DFT results

GeSiP2 in Cm by r²SCAN+D3(BJ)-ATM -> mean atomic volume 21.1 Å^3/atom
Mg2CdZnSO3 in Pm by GGA-PBEsol -> mean atomic volume 14.8 Å^3/atom
AlCu in R-3m by GGA-PBE -> mean atomic volume 13.9 Å^3/atom; vs measured: AlCu (C2/m): volume = 14.03 Å³/atom (diffraction)
ordered Sn0.25Si0.75 in Pmma by GGA-PBEsol -> mean atomic volume 22.9 Å^3/atom
Hf2ZrTi3C2N4 in Amm2 by GGA-PBE -> mean atomic volume 11.1 Å^3/atom
In2Ga3AlSb6 in Cm by r2SCAN meta-GGA -> mean atomic volume 31.0 Å^3/atom
Zr3WCo2Si3 in Amm2 by GGA-PBEsol -> mean atomic volume 15.2 Å^3/atom
rock-salt MnO in Fm-3m by MACE-MPA-0 (machine-learned potential) (remark: not the ground state) -> mean atomic volume 11.7 Å^3/atom; vs measured: volume = 10.97 Å³/atom (diffraction)
YF3 in Pm-3m by r2SCAN meta-GGA -> mean atomic volume 20.6 Å^3/atom; vs measured: YF3 (Pnma): volume = 11.96 Å³/atom (diffraction)
TiSb2 in I4/mcm by PET-OMAD-S (machine-learned potential) -> mean atomic volume 21.0 Å^3/atom; vs measured: volume = 21.42 Å³/atom (293 K, diffraction)
AlInGa2O6 in Cm by GGA-PBEsol -> mean atomic volume 11.0 Å^3/atom
CaCdNi5Zn5 in P3m1 by GGA-PBEsol -> mean atomic volume 14.3 Å^3/atom
Ru2PtNi in Cm by MACE-MPA-0 (machine-learned potential) -> mean atomic volume 13.7 Å^3/atom
Th2SiGe in Pmc21 by GGA-PBEsol -> mean atomic volume 24.2 Å^3/atom
Mg3SnGe2Si2N8 in P1 by SevenNet-0 (machine-learned potential) -> mean atomic volume 12.2 Å^3/atom
MgZnBi4O12 in Pm by r2SCAN meta-GGA -> mean atomic volume 13.2 Å^3/atom
Fe2CoNiB2 in Fmm2 by DFT-LDA -> mean atomic volume 8.2 Å^3/atom
2H delafossite AuAlO2 by MACE-MPA-0 (machine-learned potential) -> mean atomic volume 11.5 Å^3/atom
Sn2CdZnO4 in P4/mmm by GGA-PBEsol -> mean atomic volume 13.8 Å^3/atom
Na4IrO4 in I4/m by GGA-PBE -> mean atomic volume 14.0 Å^3/atom
CuO in P4_2/mmc by GGA-PBE -> mean atomic volume 11.2 Å^3/atom; vs measured: CuO (C2/c): volume = 10.13 Å³/atom (diffraction)
CsTiI3 in Pm-3m by GGA-PBEsol -> mean atomic volume 37.1 Å^3/atom
AuPb4 in Ccce by EAM (force field) -> mean atomic volume 29.8 Å^3/atom
YZnSiN3 in Cc by r2SCAN meta-GGA -> mean atomic volume 12.4 Å^3/atom